DFT results

According to DFT-PBEsol, IrRh2Al3 in C2/m (-1.2% biaxial strain in the (001) plane) (remark: doubtful: the average over energy may be far from the value at the Fermi level itself, and can even change the other way) has an electronic density of states near the Fermi level (within about 0.4 eV) of 0.277 states/eV per atom. At the WC level, Zr4GeSi7 in C2 shows a calculated Eg of 0.00 eV. At the DFT-PBE level, Ge2N4Si in Cc (biaxial ε∥ = -4.5%, (010) plane) (remark: doubtful) shows a hole effective mass (harmonic mean over directions) of 1.161 m0. According to DFT-PBEsol, FeO3V in R3c (biaxial ε∥ = +3%, (0001) plane) (remark: doubtful) has a mean atomic volume of 9.9 A^3/atom. According to revTPSS, tungsten(VI) oxide in Pm-3m (biaxial ε∥ = +2%, (110) plane) has a mean atomic volume of 14.4 A^3/atom. Experimentally, unstrained WO3 (P21/c) has a volume of 13.22 Å³/atom (diffraction). According to PBE+D3(BJ), Hf4S6SeTe in Pm has an electronic density of states near the Fermi level (within about 0.4 eV) of 0.096 states/eV per atom. At the DFT-r2SCAN level, nickel cobalt sulfide in Fd-3m shows a mean atomic volume of 14.3 A^3/atom. At the MACE-MPA-0+D3(BJ) (machine-learned potential) level, Al2LaLuO6 in R32 (-1% uniaxial strain parallel to [0001]) shows a mean atomic volume of 10.3 A^3/atom. According to PBE+U, LiLaMnO4 in P4/nmm has a maximum atom-resolved spin moment of 3.070 μ_B. At the r2SCAN+D3(BJ)-ATM level, SSnTe in P2_1/m (biaxial ε∥ = +1%, (010) plane) shows an electronic density of states near the Fermi level (within about 0.2 eV) of 0.205 states/eV per atom. According to MACE-MPA-0 (machine-learned potential), AgCuIn in P3m1 has an elastic stiffness c11 of 130.7 GPa, an elastic stiffness c12 of 74.50 GPa, an elastic stiffness c13 of 50.24 GPa, an elastic stiffness c33 of 106.3 GPa and an elastic stiffness c44 of 8.84 GPa. At the DFT-PBE level, MgIn3 in Pm-3m (remark: without LO-TO splitting) shows a highest Γ-point phonon frequency of 151 cm-1. At the DFT-PBEsol level, BaClSbSr in P4/mmm (at the lattice parameters of BaSrAsCl) shows a bulk elastic modulus of 49 GPa. At the DFT-PBE level, Ge4HfNb3 in Pmmn shows a calculated Eg of 0.00 eV. At the WC level, manganese(II) titanate-II shows a magnetization M of 0.00 μB/atom. According to HSE06@PBE, AlGaSb2 in R3m has a calculated Eg (direct) of 0.893 eV. At the PET-OMat-S (machine-learned potential) level, titanium aluminide in P-6m2 (biaxial ε∥ = +1%, (0001) plane) (remark: without LO-TO splitting) shows a highest Γ-point phonon frequency of 340 cm-1. According to HSE03, O7ScSi2Y in C2 (biaxial ε∥ = +3.6%, (001) plane) has a calculated Eg of 5.93 eV. At the DFT-PBEsol level, α-lithium nitride (+1% biaxial strain parallel to (0001), zero out-of-plane strain) shows a lowest optical phonon frequency at Γ (imaginary shown as negative) of -79.12 cm-1. According to Stillinger-Weber (force field), Cd2ZnS2Se in Imm2 (-0.8% biaxial strain in the (010) plane) has a strain energy per atom of 1.383 meV per atom and an avg. in-plane stress (+ = tension) of -1.133 GPa. At the DFT-PBEsol level, CuMnSb in I-4m2 (+2% biaxial strain parallel to (001), zero out-of-plane strain) shows an electronic density of states near the Fermi level (within about 0.4 eV) of 0.323 states/eV per atom and a maximum atom-resolved spin moment of 4.255 μ_B. Measurements on unstrained CuMnSb (cubic, F-43m) find an ordered moment of 3.9 μB (for Mn, 4.2 K). At the GW (G₀W₀@PBE) level, CaCN2 in R-3m (+1% biaxial strain in the (0001) plane) shows a calculated Eg of 5.39 eV. At the DFT-r2SCAN level, BrCsGeI2 in P4/mmm shows a calculated Eg of 0.56 eV. At the DFT-r2SCAN level, a 2D sheet of germanium monosulfide shows an IP of 5.35 eV.